compound, space group, system, functional, remark, result, measured
HgMn4STe4, No. 160, in the unit cell of Mg4HgSTe4, DFT-r2SCAN, -, largest on-site spin moment 4.654 μ_B, -
GdNaSe2, No. 166, under biaxial strain of -2.4% in the (0001) plane, HSE06+SOC, -, largest on-site spin moment 6.827 μ_B; maximum absolute m_orb over all atomic sites 0.009 μ_B, -
NiCoLa2O6, No. 148, "+1.2% shear, axes [11-20] and [1-100]", mBEEF, -, largest on-site spin moment 1.493 μ_B, -
cubic CrN, -, -, DFT-r2SCAN, doubtful, largest on-site spin moment 2.490 μ_B, "ordered moment 2.4 μB (for Cr, in the orthorhombic phase below the Néel point, by neutron diffraction)"
K2FeGeTe4, I-42m, "+1% uniaxial strain along [001], other dimensions held", DFT-HSE06, -, largest on-site spin moment 3.589 μ_B; strain energy per atom 0.136 meV per atom; uniaxial stress (tension positive) 0.670 GPa, -
YBaCuFeO5, P4mm, -, DFT-HSE06, not the ground state, largest on-site spin moment 3.970 μ_B, -
ilmenite NiTiO3, No. 148, -, vdW-DF2, not the ground state, largest on-site spin moment 1.523 μ_B, "ordered moment 2.3 μB (for Ni, neutron diffraction)"
MnS, I-4m2, -, r2SCAN+SOC, -, largest on-site spin moment 4.146 μ_B; maximum absolute m_orb over all atomic sites 0.002 μ_B, "MnS (α, Fm-3m): ordered moment 5 μB (for Mn, 4.2 K)"